Calculated properties

orthorhombic SnLi8SiO8 (Amm2) by GW (G₀W₀@r2SCAN) => calculated smallest direct gap 6.422 eV
M'-YTaO4 (P2/c), +3.6% shear strain between [010] and [001] by HSE06 => calculated smallest direct gap 6.101 eV, hole mass (harmonic mean over directions) 1.908 m_e, energy relative to the unstrained cell 3.150 meV/atom, shear stress 2.283 GPa [experiment: unstrained YTaO4 (C2/c): band gap 5.0 eV (transmittance)]
ZnTe (R-3m) by HSE12s => calculated smallest direct gap 1.710 eV, hole mass (harmonic mean over directions) 0.327 m_e [experiment: ZnTe (zinc blende, F-43m): band gap 2.25 eV; ZnTe (zincblende, F-43m): hole mass 0.65 m_e]
monoclinic AlGa4In3As8 (Pm) by B1WC => calculated smallest direct gap 0.660 eV, median energy of the optical transitions 4.399 eV
monoclinic Pd4SrBa3Te4 (C2) by TASK => calculated smallest direct gap 0.766 eV
C4H5N3O2 (P1), at 6 GPa by HSE06+D3 => calculated smallest direct gap 2.960 eV, hole mass (harmonic mean over directions) 1.356 m_e
triclinic C6H6AlIO2 (P-1), at 1 GPa by r2SCANh => calculated smallest direct gap 3.935 eV
orthorhombic SnTiLi8O8 (Amm2) by mBJ => calculated smallest direct gap 5.357 eV
uzonite (As4S5) by evGW@r2SCAN => calculated smallest direct gap 3.688 eV
trigonal Sn4HfS4Se6 (P3m1) by HSE06+D3(BJ) => calculated smallest direct gap 1.666 eV, median energy of the optical transitions 5.499 eV
rhombohedral InLiKAs (R3m) by HSE06 => calculated smallest direct gap 1.190 eV
monoclinic Sn2Ba4SO7 (C2/m) by r2SCAN+rVV10 => calculated smallest direct gap 2.623 eV